First-principles data

According to r2SCAN, Heusler Rh₂MnGe in Fm-3m, #225 has a formation energy from the elements of -0.59 eV/atom. When Ta3N5 (Cmcm) is measured, the formation enthalpy is -849.8 kJ/mol, or -1.101 eV/atom (powder, high-temperature oxide melt drop solution calorimetry). At the r²SCAN, corrected for spin-orbit coupling level, orthorhombic tritantalum pentanitride shows a formation energy from the elements of -1.27 eV/atom. When SrClF (P4/nmm) is measured, the volume is 19.74 Å³/atom (diffraction). According to revTPSS, matlockite-type strontium chloride fluoride in P4/nmm, #129 has a volume per atom of 19.9 A^3/atom. When SmFeO3 (Pnma) is measured, the volume is 11.63 Å³/atom (diffraction). At the PBE+U level, orthoferrite samarium ferrite shows a volume per atom of 12.0 A^3/atom. At the vdW-DF3-opt2 level, hexagonal terbium indate in P6₃cm, #185 shows a formation energy from the elements of -2.76 eV/atom. According to PBEsol, kagome metal CsTi₃Bi₅ has a volume per atom of 29.9 A^3/atom. In experiments on SrO (Fm-3m), the smallest direct gap is 5.79 eV (NaCl type, single crystal, 2 K, direct gap at X point). According to LC-ωPBE, rock-salt strontium monoxide in Fm-3m, #225 (r2SCAN-optimized structure) has a computed minimum direct band gap of 10.35 eV. When Ag8SnSe6 (Pmn21) is measured, the formation enthalpy is -320.4 kJ/mol (298 K, EMF). At the PBE0 level, β-Ag₈SnSe₆ (remark: it relaxed far from the starting structure) shows a formation energy from the elements of -0.26 eV/atom. At the optB86b-vdW level, niobium(V) bromide in P-1, #2 shows a length of lattice vector a of 6.482 Å, a b-axis length of 7.064 Å, a unit cell dimension c of 9.610 Å, an angle between the b and c axes of 108.95 °, a unit-cell angle β of 90.88 ° and a lattice angle γ of 116.16 °. Experiment gives B6O (R-3m) a volume of 7.37 Å³/atom (diffraction). At the vdW-DF-cx level, hexaboron monoxide in R-3m, #166 shows a volume per atom of 7.4 A^3/atom. At the LDA level, Be3Mn4Si3O12S in P-43n shows a formation energy from the elements of -2.39 eV/atom. At the PBE0 level, TlAsSe₂ in P2₁/c, #14 (geometry: r2SCAN-rVV10) (remark: it relaxed far from the starting structure) shows a computed band gap of 2.05 eV. Measurements on ErSi (Cmcm) find a volume of 20.52 Å³/atom (diffraction). According to rVV10, erbium monosilicide in Cmcm, #63 has a volume per atom of 21.2 A^3/atom. According to LDA, MAX-phase V₂GeC has a formation energy from the elements of -0.59 eV/atom. In experiments on CdCO3 (R-3c), the bulk modulus is 98 GPa (powder, 295 K, X-ray P-V data to 7.3 GPa). At the BLYP, Reuss's bound, as under hydrostatic pressure level, calcite-type cadmium(II) carbonate shows a bulk modulus K of 79 GPa. In experiments on AgBr (Fm-3m), the volume is 24.04 Å³/atom (diffraction). According to PBE+D3, rock-salt silver monobromide in Fm-3m, #225 has a volume per atom of 23.5 A^3/atom. At the rVV10 level, NaYbP₂S₆ in P-1, #2 shows a length of lattice vector a of 6.943 Å, a b-axis length of 7.118 Å, a unit cell dimension c of 9.169 Å, an angle between the b and c axes of 87.52 °, a unit-cell angle β of 86.96 ° and a lattice angle γ of 88.76 °. In the lab, CrS (P63/mmc) shows a volume of 14.81 Å³/atom (diffraction). At the revPBE+D3 level, CrS in C2/c (remark: D3 may have made this false) shows a volume per atom of 15.8 A^3/atom. In the lab, NaClO3 (P213) shows a bulk modulus of 25.6 GPa (298 K, adiabatic). At the HSE06 level, cubic sodium chlorate shows a bulk modulus K of 25 GPa. In experiments on WC (P-6m2), the C33 is 972 GPa (single crystal) and the C44 is 328 GPa (single crystal). According to rVV10, δ-tungsten monocarbide has an elastic constant C33 of 908 GPa, an elastic constant C44 of 285 GPa and an elastic constant C66 of 228 GPa. At the r²SCANh level, calcium tantalum gallium silicate in P321, #150 shows a computed minimum direct band gap of 5.81 eV. According to revPBE+D3, thallium cadmium iodide (Tl₄CdI₆) in P4/mnc, #128 has a formation energy from the elements of -0.65 eV/atom. In the lab, Co (P63/mmc) shows a volume of 11.07 Å³/atom (diffraction). At the PBE+D3 level, hcp cobalt metal shows a volume per atom of 10.5 A^3/atom. Experiment gives Rh (Fm-3m) a bulk modulus of 270.4 GPa (measurement temperature between 1 and 300 K). According to MS2, fcc elemental rhodium has a bulk modulus K of 297 GPa. As measured, Ru2MnGe (Fm-3m) has an ordered moment of 3.8 μB (for Mn, neutron diffraction). According to BLYP, Heusler Ru₂MnGe has a spin magnetic moment of Mn of 3.07 Bohr magnetons. Experiment gives NiCr2O4 (Fddd) an ordered moment of 1.83 μB (for Ni, 2 K, neutron powder diffraction) and an ordered moment of 1.49 μB (for Cr, 2 K, neutron powder diffraction). At the HSEsol level, spinel nickel(II) chromite in Fd-3m, #227 shows a spin magnetic moment of Ni of 1.66 Bohr magnetons and a spin magnetic moment of Cr of 2.41 Bohr magnetons. At the HSEsol level, vacancy-ordered double perovskite cesium hexabromotellurate(IV) shows a computed minimum direct band gap of 2.87 eV. At the vdW-DF-cx level, RbBi2 in Fd-3m shows a volume per atom of 35.8 A^3/atom. According to PBE, tantalum aluminum carbide (Ta₄AlC₃) in P6₃/mmc, #194 has a formation energy from the elements of -0.59 eV/atom. Measurements on SrSO4 (Pnma) find a formation enthalpy of -1453.2 kJ/mol (celestite, 298 K). According to PET-OMat (a learned potential that was trained on PBE), at its own relaxed structure and not DFT's, celestine (strontium sulphate) in Pnma, #62 has a formation energy from the elements of -2.21 eV/atom. According to optB88-vdW, inverse spinel magnesium ferrite in Imma, #74 has a computed band gap of 0.00 eV. In experiments on CdCr2O4 (Fd-3m), the volume is 11.34 Å³/atom (diffraction). According to PBEsol, spinel cadmium dichromium tetraoxide has a volume per atom of 11.2 A^3/atom.